We ran r2SCAN on Al3CoSi2Y3 [P-62m] ([0001], [1-100] shear strain component = +3%) and found that its average nearest-neighbor distance ⟨dNN⟩ is 2.672 Å, its shortest bond length from Co to its first coordination sphere is 2.567 Å and its longest center-to-vertex distance in the Co coordination polyhedron is 2.775 Å.

When rutile SnO2 [P42/mnm] (-0.8% uniaxial strain along [110]) is calculated with HISS, the average volume per atom is 12 Å³ per atom. In experiments on unstrained SnO2 (P42/mnm), the volume is 11.97 Å³/atom (diffraction).